First-principles data

crystal	space group	lab value	functional	remark	result
hexagonal diamond elemental silicon	-	Si (Fd-3m): shear modulus 64.1 GPa, Young's modulus 163 GPa, microindentation hardness 11.27 GPa, longitudinal speed of sound 9.04 km/s; Si (diamond, Fd-3m): Poisson's ratio 0.27 (single crystal, 300 K)	Stillinger-Weber (force field)	-	shear modulus (Hill average) 47.96 GPa; Young's modulus (Hill average) 124.3 GPa; energy relative to the Cmcm structure -189.8 meV/atom; Poisson's ratio (Hill average) 0.296; Vickers hardness (empirical estimate) 7.242 GPa; longitudinal speed of sound in a polycrystal 8.427 km/s
rutile ZnF2	P42/mnm	shear modulus 39.4 GPa, C11 125.5 GPa, C12 91.8 GPa, C13 83 GPa	PBEsol	-	shear modulus (Hill average) 35.33 GPa; Young's modulus (Hill average) 95.95 GPa; elastic constant C11 126.6 GPa; elastic constant C12 99.49 GPa; elastic constant C13 95.12 GPa
melilite-type La₂Si₃N₄O₃	-	-	MACE-MPA-0 (machine-learned potential)	-	shear modulus (Hill average) 81.32 GPa; Young's modulus (Hill average) 208.2 GPa; elastic constant C11 285.3 GPa; elastic constant C12 110.3 GPa; elastic constant C13 100.5 GPa; elastic constant C33 236.0 GPa
ordered Si₀.₅Ge₀.₅	P3m1, #156	-	r2SCAN	-	shear modulus (Hill average) 62.40 GPa; Young's modulus (Hill average) 150.3 GPa; elastic constant C11 174.2 GPa; elastic constant C12 48.20 GPa; elastic constant C13 30.11 GPa
hafnium germanate (HfGeO₄)	R-3m, #166	-	MACE-MPA-0 (machine-learned potential)	-	shear modulus (Hill average) 79.67 GPa; Young's modulus (Hill average) 213.2 GPa; elastic constant C11 333.1 GPa; elastic constant C12 156.3 GPa; elastic constant C13 189.0 GPa; elastic constant C33 246.8 GPa
Ru₃PtNi₈	C2/m, #12	-	MACE-MPA-0 (machine-learned potential)	-	shear modulus (Hill average) 95.61 GPa; Young's modulus (Hill average) 252.1 GPa
InGaAsBi	Pmm2, #25	-	PET-OMAD-S (machine-learned potential)	-	shear modulus (Hill average) 18.29 GPa; Young's modulus (Hill average) 48.38 GPa; Poisson's ratio (Hill average) 0.322; longitudinal speed of sound in a polycrystal 3.269 km/s; transverse speed of sound in a polycrystal 1.674 km/s; elastic Debye temperature 180.1 K
CdZnS2	P3m1	-	LDA	-	shear modulus (Hill average) 24.75 GPa; Young's modulus (Hill average) 66.60 GPa; elastic constant C11 101.4 GPa; elastic constant C12 55.00 GPa; elastic constant C13 50.19 GPa
Zn₂HgSeTe₂	I-4m2, #119	-	MACE-MPA-0 (machine-learned potential)	-	shear modulus (Hill average) 16.63 GPa; Young's modulus (Hill average) 44.15 GPa; elastic constant C11 71.78 GPa; elastic constant C12 21.60 GPa; elastic constant C13 36.31 GPa; elastic constant C33 52.05 GPa
K₄PI	R-3m, #166	-	PBEsol	doubtful: differences from other cells or methods may come from unequal k-meshes, smearings or other settings	shear modulus (Hill average) 5.67 GPa; Young's modulus (Hill average) 14.38 GPa; elastic constant C11 20.57 GPa; elastic constant C12 8.24 GPa; elastic constant C13 6.10 GPa; elastic constant C33 13.66 GPa
cubic strontium tin oxide	-	-	MACE-MPA-0 (machine-learned potential)	-	shear modulus (Hill average) 85.52 GPa; Young's modulus (Hill average) 213.1 GPa; elastic constant C11 273.7 GPa; elastic constant C12 72.70 GPa; elastic constant C44 76.78 GPa; Poisson's ratio (Hill average) 0.246
Ni₂CoPd	P4/mmm, #123	-	PET-OMat-S (machine-learned potential)	-	shear modulus (Hill average) 83.03 GPa; Young's modulus (Hill average) 217.2 GPa; elastic constant C11 333.6 GPa; elastic constant C12 84.39 GPa; elastic constant C13 152.4 GPa; elastic constant C33 253.9 GPa